With HSE06, we obtain for FePt2Pd6 (C2/m, monoclinic) (+3% shear strain between [001] and [010]) a net moment of 0.73 μB/atom.

Calculations on FeCo7 (Fm-3m, cubic) (+1% biaxial strain in the (001) plane) with GGA-PBEsol yield a net moment of 1.72 μB/atom.

With r²SCAN, we obtain for SrMg6As2 (P4/mmm, tetragonal) (at 3 GPa) a lattice constant a of 4.211 Å, a lattice constant c of 11.12 Å, a density of 3.229 g/cm³, a mean distance to the nearest neighbour of 2.826 Å and a mean distance from the Mg site to its first shell of neighbours of 3.008 Å.

With GGA-PBEsol, we obtain for MnFe4Pt3 (Pm) a net moment of 0.00 μB/atom.

Calculations on LiCuGeSe3 (P1, triclinic) with PET-OMat-S (machine-learned potential) yield a volume of 23.0 Å³/atom.

Calculations on Ruddlesden-Popper strontium orthotitanate (I4/mmm, tetragonal) with DSH yield a calculated band gap of 4.75 eV. Measurements on Sr2TiO4 (I4/mmm) find a band gap of 3.52 eV (powder, 295 K, diffuse reflectance).

Calculations on TaWFe4 (P-3m1, trigonal) with GGA-PBEsol (remark: doubtful) yield a density of states within about 0.4 eV of the Fermi level of 1.255 states/eV per atom, a spin polarisation near the Fermi level of 4.14 % and a largest spin moment on one atom of 1.021 μB.

With rev-vdW-DF2, we obtain for WReTe4 (Cmm2, orthorhombic) a calculated band gap of 0.00 eV.